Task: estimate the HISS result for defect chalcopyrite CdGa<sub>2</sub>S<sub>4</sub>.
Answer: volume 22.7 Å³/atom
When it is measured, the volume is 22.37 Å³/atom (diffraction).

Q: What does r²SCAN+rVV10 give for TaNiSi [F-43m] (-2% biaxial strain in the (001) plane)?
A: The volume is 14.5 Å³/atom.

Task: estimate the r²SCAN+rVV10 result for In5P2Sb3 [R3m].
Answer: volume 30.9 Å³/atom

Q: What does HSE06+D3(BJ) give for Ge<sub>2</sub>S<sub>3</sub>Se [Cm, monoclinic]?
A: The volume is 25.5 Å³/atom.

Q: What does AM05 give for ZrTaV4 [F-43m]?
A: The volume is 15.2 Å³/atom.

Task: estimate the MACE-MPA-0+D3(BJ) (machine-learned potential) result for CaIn<sub>2</sub>TiO<sub>6</sub> (calcium indium titanium oxide) [R3, rhombohedral] (P = 6 GPa).
Answer: volume 12.2 Å³/atom

Q: What does MACE-MPA-0 (machine-learned potential) give for Nb3Ru4Cu [I4/mmm]?
A: The volume is 15.4 Å³/atom.

Task: estimate the HSE06 result for Ru<sub>2</sub>Pd<sub>4</sub>NiPtGe<sub>4</sub> [I-42m, tetragonal].
Answer: volume 15.0 Å³/atom